According to r²SCAN+rVV10, orthorhombic RuBi2 [Pnnm] has a cell volume per atom of 23.7 Å³/atom. According to rev-vdW-DF2, trigonal KTi2Cl6 [P-31m] has a cell volume per atom of 26.3 Å³/atom. According to r²SCAN, beta-Cu2As2O7 has a cell volume per atom of 12.3 Å³/atom. When Cu2As2O7 (C2/c) is measured, the volume is 12.40 Å³/atom (293 K, diffraction). According to HSE06+D3, orthorhombic PbPdO2 [Imma] has a cell volume per atom of 14.6 Å³/atom. When it is measured, the volume is 15.05 Å³/atom (diffraction). According to r²SCAN+rVV10, tetragonal YMoSbO6 [P-421m] has a cell volume per atom of 14.2 Å³/atom. At the r²SCAN level, Na5Sn6 [P1] shows a cell volume per atom of 31.0 Å³/atom. According to r²SCAN, orthorhombic Ca2Al2O5 [Pmc21] has a cell volume per atom of 11.3 Å³/atom. According to GGA-PBE, rhombohedral Hf3Ta3Pt7Sn7 [R3] has a cell volume per atom of 22.1 Å³/atom. At the HSE level, anhydrite (CaSO4) [Cmcm] shows a cell volume per atom of 12.9 Å³/atom. In experiments on it, the volume is 12.63 Å³/atom (diffraction). At the r²SCAN level, K2V4O11 [C2] shows a cell volume per atom of 16.6 Å³/atom. According to r²SCAN, orthorhombic Ca6NiZnSn [Immm] (without spin polarization) has a cell volume per atom of 29.4 Å³/atom. According to r²SCAN, rhombohedral GdYIr3Ga [R3m] has a cell volume per atom of 17.9 Å³/atom. According to r²SCAN, PdAuGa4 [R-3m] has a cell volume per atom of 18.1 Å³/atom. According to r²SCAN, Ti3Re4Si2 [P-6] has a cell volume per atom of 14.8 Å³/atom. At the r²SCAN+U level, Sr2CrO3 [Imm2] shows a cell volume per atom of 14.9 Å³/atom. According to r²SCAN0, tetragonal Cd(BF4)2 [I4/m] has a cell volume per atom of 13.3 Å³/atom. Experiment gives Cd(BF4)2 (Pbca) a volume of 12.00 Å³/atom (293 K, diffraction). According to GGA-PBE, rhombohedral BiFeO3 [R3c] has a cell volume per atom of 12.8 Å³/atom. As measured, BiFeO3 (R3c) has a volume of 12.48 Å³/atom (diffraction). At the r²SCAN+rVV10 level, cubic Cd3Te2Cl2 [I213] shows a cell volume per atom of 28.4 Å³/atom. According to r²SCAN, rhombohedral Rb2Zr4O9 [R3m] has a cell volume per atom of 15.5 Å³/atom. According to r²SCAN+D4, orthorhombic GePS [P2221] has a cell volume per atom of 23.0 Å³/atom. According to r²SCAN, hexagonal YMnAl [P-62m] has a cell volume per atom of 21.5 Å³/atom. At the r²SCAN+rVV10 level, orthorhombic Li2CrO2 [Immm] shows a cell volume per atom of 9.9 Å³/atom. At the r²SCAN+rVV10 level, monoclinic Si4BiAs5 [Cm] shows a cell volume per atom of 24.1 Å³/atom. At the r²SCAN level, hexagonal Y7As3 [P63mc] shows a cell volume per atom of 26.7 Å³/atom.